Simulation summary

When InAl2N3 (P3m1) (-2% [0001] uniaxial strain) is calculated with HSE06, the calculated bandgap is 2.50 eV. We ran PBEsol on Rb2Ga2SiGe (P-6m2) (+1% biaxial strain in the (0001) plane) and found that its strain energy per atom is 2.220 meV per atom and its mean in-plane stress (negative in compression) is 1.201 GPa. We ran r2SCAN on Ca3Sc2O6 (I4/mmm) and found that its calculated direct band gap is 3.404 eV. When Y2In2GaN5 (R-3m) (under biaxial strain of -0.75% in the (10-10) plane) is calculated with r2SCAN, the strain energy per atom is 1.277 meV per atom and the mean in-plane stress (negative in compression) is -2.218 GPa. When Mo2RuIr5Al4 (I4/mmm) (+1.6% [100] uniaxial strain, lateral dimensions fixed) is calculated with r2SCAN+SOC, the calculated bandgap is 0.00 eV. When ordered Ta1.5Nb2.5Pt (Amm2) (+2.4% shear deformation between [010] and [100]) is calculated with PET-MAD-S 1.6 (machine-learned potential) (remark: without LO-TO splitting), the highest Γ-point phonon frequency is 227 cm^-1. When FrBiN2 (Fd-3m) (in the unit cell of FrNbN2) is calculated with r2SCAN (remark: without LO-TO splitting), the highest Γ-point phonon frequency is 1138 cm^-1. We ran HSE06 on TaMo7 (P4/mmm) (remark: without LO-TO splitting) and found that its highest Γ-point phonon frequency is 267 cm^-1. When Rb2Na2HgP2 (R-3m) is calculated with PET-MAD-S 1.6+D3(BJ) (machine-learned potential), the frequency of the lowest Γ-point optical mode (negative values denote imaginary frequencies) is 37.42 cm^-1, the direction-averaged lattice contribution to the thermal conductivity at 300 K is 0.883 W/(m K), the phonon thermal conductivity κph in the plane normal to c at 300 K is 0.886 W/(m K), the c-axis component of the lattice thermal conductivity tensor at 300 K is 0.878 W/(m K) and the κl,avg (300 K, no isotope scattering) is 0.884 W/(m K). We ran rSCAN on Pb2MgSn3Se6 (C2/m) (remark: doubtful: it includes the strain energy of another functional's geometry) and found that its E_form is -0.65 eV atom⁻¹. We ran rSCAN on NbPdGa (P63/mmc) and found that its DOS near EF (about ±0.2 eV) is 0.557 states/eV per atom. We ran HSE06+D3(BJ) on 1T-TaS2 (+2.4% biaxial (0001) strain at constant perpendicular cell length) and found that its DOS near EF (about ±0.2 eV) is 0.465 states/eV per atom, its Fermi-surface average of vF is 5.843 10⁵ m/s, its strain energy per atom is 15.16 meV per atom and its mean in-plane stress (negative in compression) is 5.474 GPa. When ZrTaRu (I4mm) is calculated with PBEsol (remark: without LO-TO splitting), the highest Γ-point phonon frequency is 230 cm^-1. We ran MS0 on Nb2Ru (P-3m1) and found that its E_form is -0.30 eV atom⁻¹. When InGeSbTe3 (P3m1) is calculated with SevenNet-0 (machine-learned potential), the shear modulus (VRH average) is 16.16 GPa, the E_Hill is 41.36 GPa, the elastic stiffness c11 is 54.76 GPa, the elastic stiffness c12 is 16.18 GPa, the elastic stiffness c13 is 24.54 GPa and the elastic stiffness c33 is 41.99 GPa. When SrZn2O3 (Immm) is calculated with r2SCAN, the cell volume per atom is 12.4 Å³ per atom. We ran PET-OMat-S (machine-learned potential) on Ni6TaSb (Cmmm) and found that its cell volume per atom is 12.6 Å³ per atom. When ordered Zn1.5Cd0.5BiPN4 (P1) is calculated with PBEsol, the E_form is -0.13 eV atom⁻¹. When IrPtGe (F-43m) is calculated with LDA, the cell volume per atom is 15.5 Å³ per atom. We ran HSE06 on AgSF6 (Fm-3m) and found that its Poisson's ratio (Voigt–Reuss–Hill average) is 0.384. When CsIO3 (R3m) is calculated with r2SCAN+D4, the frequency of the lowest Γ-point optical mode (negative values denote imaginary frequencies) is 81.97 cm^-1, the average high-frequency dielectric constant is 3.259, the isotropically averaged refractive index n(λ → ∞) is 1.805 and the birefringence Δn (ne − no) is -0.117. When Cs2AuI (Fm-3m) is calculated with SevenNet-l3i5 (machine-learned potential), the polycrystalline P-wave velocity is 1.746 km s⁻¹, the transverse wave speed cT in a polycrystalline solid is 0.839 km s⁻¹ and the θD from elastic constants is 78.16 K. We ran PET-OMat-S (machine-learned potential) on NaInTe2 (I4/mcm) and found that its cell volume per atom is 32.3 Å³ per atom. Experimentally, it has a volume of 31.53 Å³/atom (diffraction). We ran SCAN on Au4CuAl (Cmmm) (remark: doubtful: it includes the strain energy of another functional's geometry) and found that its E_form is -0.30 eV atom⁻¹. We ran GW (G₀W₀@HSE06) on LaPtAsO6 (P312) and found that its calculated direct band gap is 5.160 eV. We ran HSEsol on MgPb5ZnTe7 (R3m) and found that its calculated bandgap is 0.94 eV. When Cs5CuSb2 (R-3m) is calculated with PET-OMat-S+D3(BJ) (machine-learned potential), the shear modulus (VRH average) is 5.04 GPa, the E_Hill is 13.55 GPa, the elastic stiffness c11 is 26.52 GPa, the elastic stiffness c12 is 12.53 GPa, the elastic stiffness c13 is 4.21 GPa and the elastic stiffness c33 is 34.60 GPa. When TaB2 (R-3m) is calculated with PBEsol, the calculated bandgap is 0.00 eV. Experiment gives TaB2 (phase not stated) a band gap of 0 eV (metallic, no gap). When Fe2P-type Pd2Si is calculated with r2SCAN, the unit-cell parameter a is 6.471 Å, the cell parameter along the c axis is 3.501 Å, the ρ is 9.454 g/cm³ and the mean nearest-neighbor separation is 2.461 Å. As measured, it has a = 6.49, c = 3.45 Å (C22 type) and a density of 9.59 g/cm³. When Fe4Ir (I4/m) is calculated with HISS, the magnetic moment per atom is 2.57 μB/atom. When BeHg2Zn2Se5 (I-4m2) (+1.2% [100] uniaxial strain) is calculated with N12-SX, the calculated bandgap is 1.35 eV. When LaPd4Zn (Cmmm) (under biaxial strain of -4.5% in the (100) plane) is calculated with HSE06 (remark: without LO-TO splitting), the highest Γ-point phonon frequency is 268 cm^-1.